[r2SCAN+rVV10] Ba3HfO5 (space group P4/mmm): formation energy per atom = -3.3 eV/atom
[DFT (r2SCAN)] BaSn2P2 (space group P4_2mc): magnetization M = 0.0 μ_B/atom
[r2SCAN+rVV10] Hg5SbTe4 (space group I-4m2): theoretical density = 7.90 g/cm3, energy relative to competing phases = 57 meV atom⁻¹, E_coh per atom = 1.70 eV/atom, D(E_F) = 0.22 per eV per atom
[DFT (r2SCAN)] rubidium hexafluoroplumbate (space group P6_3mc): ε_s = 7
[rev-vdW-DF2] LiBBr4 (space group Cmcm): theoretical density = 3.79 g/cm3, energy relative to competing phases = 59 meV atom⁻¹
[r2SCAN+rVV10] KLiNiC2 (space group Cm): magnetization M = 0.0 μ_B/atom
[DFT (r2SCAN)] antiperovskite Sc3InN (space group Pm-3m): atomic volume = 18 Å3/atom; vs observed: volume 17.60 Å³/atom (diffraction)
[DFT (r2SCAN)] Pd5TlSe (space group P4/mmm): atomic volume = 17 Å3/atom
[PBE, for the best-conducting or the mean polarisation] MgMoPt (space group F-43m), wavelength: 633, thickness: 10: lowest plasmon energy for the most conductive or the average polarisation = 14.11 eV
[r2SCAN+rVV10] SrCu2Ga (space group R-3m), wavelength: 633, thickness: 10: minimum plasma energy over polarizations = 2.51 eV, ω_p,mid/ω_p,max (principal values) = 1, optical transmission window width above the lowest-energy plasmon = 0.00 eV, reflectivity at 633 nm = 72 %, plasmonic quality factor −ε_1/ε_2 at 633 nm = 1.47, L* = 82
[DFT (r2SCAN)] 2H-MoTe2 (space group P63/mmc): maximum eigenvalue of the hole effective-mass tensor = 1.90 mₑ, VB1–VB2 splitting at the VBM = 0.44 eV, minimum energy separation to the next conduction band for states near the CBM = 0.46 eV, minimum VB1–VB2 splitting over states near the VBM = 0.02 eV, ⟨m_h*⟩ parallel to the layers (r²SCAN) = 1.08 mₑ
[DFT (r2SCAN)] GaB2P3O12 (space group I-4), temperature: 300: phonon thermal conductivity κ_ph in the direction where it is highest, from the Boltzmann equation with r2SCAN at 300 K = 9.51 W/mK, isotopically pure average lattice thermal conductivity at 300 K (r2SCAN, BTE) = 7.82 W/mK, four-phonon scattering rate of heat-carrying phonons normalized to their total rate at 300 K (Boltzmann equation, r2SCAN functional) = 33 %, phonon MFP at 50% of cumulative κ_L at 300 K from the Boltzmann transport equation with r2SCAN = 14.4 nm
[hybrid DFT (HSE06)] Hg3PCl3 (space group P-3m1): calculated VBM–CBM gap = 2.6 eV
[DFT (r2SCAN)] KIn(OH)4 (space group I-4): ε_inf = 2.25, frequency of the softest optical mode at the Brillouin-zone center = 34 1/cm, max. Gamma-point phonon frequency (incl. LO/TO splitting) = 3441 1/cm
[DFT (r2SCAN)] Ni3Sn-type La3Al: theoretical density = 5.95 g/cm3, energy relative to competing phases = -26 meV atom⁻¹, E_coh per atom = 4.11 eV/atom, D(E_F) = 1.15 per eV per atom; vs observed: density 5.971 g/cm³ (hexagonal, X-ray density)
[DFT (r2SCAN)] PtSnSe (space group Pca2_1): maximum eigenvalue of the hole effective-mass tensor = 0.62 mₑ, VB1–VB2 splitting at the VBM = 0.73 eV, minimum energy separation to the next conduction band for states near the CBM = 0.25 eV, minimum VB1–VB2 splitting over states near the VBM = 0.25 eV, mean effective mass m* of the heavier charge carrier = 0.38 mₑ
[r2SCAN+rVV10] Li5InS2 (space group P4/nmm): theoretical density = 2.66 g/cm3, E_coh per atom = 3.27 eV/atom, D(E_F) = 0.107 per eV per atom
[r2SCAN, for the best-conducting or the mean polarisation] AcTeSe (space group P4/nmm): lowest plasmon energy for the most conductive or the average polarisation = 2.26 eV
[DFT (r2SCAN)] PdCuH (space group P213): atomic volume = 10 Å3/atom
[DFT (r2SCAN)] cadmium iodate (space group P3): bulk modulus = 28 GPa
[hybrid DFT (HSE06)] lithium tetrabromogallate (space group I-4): calculated E_g^dir = 4.89 eV
[r2SCAN with independent particles and HSE06's gap] Ti2Ir2ZnSn2 (space group I-42d): maximum theoretical power conversion efficiency (PCE) of a solar absorber layer 30 nm thick = 18.7 %
[DFT (r2SCAN)] AcAu2Si2 (space group I4/mmm): theoretical density = 10.70 g/cm3, energy relative to competing phases = 79 meV atom⁻¹, E_coh per atom = 4.50 eV/atom, D(E_F) = 0.33 per eV per atom
[r2SCAN+U+V (U and V by linear response)] Mn2SnSeS3 (space group Amm2), element: Mn: largest magnetic moment on any atom calculated with r2SCAN+U+V = 4.51 Bohr magnetons
[DFT-PBEsol] SrLaOs2N4 (space group I4/mmm): formation energy per atom = -0.7 eV/atom
[DFT (r2SCAN)] ScPt2Al (space group P6_3/mmc): theoretical density = 11.31 g/cm3, energy relative to competing phases = 15 meV atom⁻¹, E_coh per atom = 5.99 eV/atom, D(E_F) = 0.64 per eV per atom
[anisotropic Eliashberg theory in PBEsol] ZrBeB (space group I4_1md): T_c obtained by solving the anisotropic Eliashberg equations = 1.6 K
[DFT (r2SCAN)] ZnInGaSe4 (space group I-4): ε_inf = 6.83, frequency of the softest optical mode at the Brillouin-zone center = 73 1/cm, max. Gamma-point phonon frequency (incl. LO/TO splitting) = 267 1/cm
[DFT (r2SCAN)] Rb3Ta3V2O14 (space group P31m): theoretical density = 6.01 g/cm3, energy relative to competing phases = -3 meV atom⁻¹, E_coh per atom = 6.23 eV/atom
[DFT (r2SCAN)] strontium pyroborate (space group C2/c): formation energy per atom = -2.8 eV/atom
[hybrid DFT (HSE06)] Cs2TeSe4 (space group Cmcm): calculated VBM–CBM gap = 1.7 eV
[DFT (r2SCAN)] ThAl2 (space group P6/mmm): ρ(300 K) for 8 nm × 8 nm wire from r2SCAN = 72.0 uOhm cm